Calculated properties

Formula & Symmetry & Functional & Volume [Å³ per atom] & observed \\
\hline
LuPrSe₃ & Cmcm & vdW-DF2 & 28.7 & volume 25.67 Å³/atom (193 K, diffraction) \\
Sn₂RbBr₅ & I4/mcm & PBE0 & 34.8 & - \\
Tl4PbTe3 & I4/mcm & r2SCAN+D4 & 32.8 & volume 31.96 Å³/atom (diffraction) \\
marcasite-type RuP₂ & Pnnm & RPBE & 14.9 & volume 14.42 Å³/atom (diffraction) \\
ICl & P2₁/c & DFT (PBEsol) & 35.8 & volume 35.72 Å³/atom (diffraction) \\
CsCl-type CsBr & - & vdW-DF2 & 42.8 & - \\
β-AlK₃F₆ & I4/m & vdW-DF3-opt2 & 15.1 & - \\
Heusler MnCo₂Si & Fm-3m & MACE-MPA-0 (a learned potential that was trained on PBE), at its own relaxed structure and not DFT's & 11.0 & volume 11.09 Å³/atom (diffraction) \\
Rb2AgVS4 & Fddd & RPBE & 32.8 & volume 28.16 Å³/atom (diffraction) \\
hexagonal perovskite Ta₄Ba₅O₁₅ & - & DFT (PBEsol) & 14.1 & volume 14.29 Å³/atom (298 K, diffraction) \\
Cs₂In₂Te₆O₁₆ & P-1 & rev-vdW-DF2 & 18.0 & volume 17.95 Å³/atom (298 K, diffraction) \\
MnP-type NiSi & Pnma & PET-OMATPES (a learned potential that was trained on r2SCAN), at its own relaxed structure and not DFT's & 11.9 & volume 12.15 Å³/atom (diffraction) \\
perovskite ZrBaS₃ & Pnma & revPBE & 25.8 & - \\
MgB₄ & Pnma & HSE06 hybrid DFT & 8.8 & volume 9.04 Å³/atom (diffraction) \\
double perovskite WNiBa₂O₆ & - & DFT (PBEsol) & 12.8 & volume 13.12 Å³/atom (diffraction) \\
LaAu2Ge2 & I4/mmm & HSE06 hybrid DFT & 20.9 & - \\
D024 Pd₃Hf & - & r2SCAN meta-GGA & 15.7 & volume 15.57 Å³/atom (diffraction) \\
cubic Laves phase Al₂La & Fd-3m & vdW-DF-cx & 21.9 & - \\
green phase CuHo₂BaO₅ & - & RPBE & 14.3 & volume 13.67 Å³/atom (diffraction) \\
InAs & - & PET-MAD (a learned potential that was trained on r2SCAN), at its own relaxed structure and not DFT's & 28.4 & volume 27.79 Å³/atom (diffraction) \\
ZnCr2O4 & Fd-3m & PBE0 & 10.3 & volume 10.32 Å³/atom (298 K, diffraction) \\
In₃Tm & Pm-3m & rVV10 & 25.2 & volume 23.53 Å³/atom (diffraction) \\
Co2TiSi & Fm-3m & DFT (PBEsol) & 11.5 & - \\
Ru2TiGe & Fm-3m & r2SCANh & 13.6 & - \\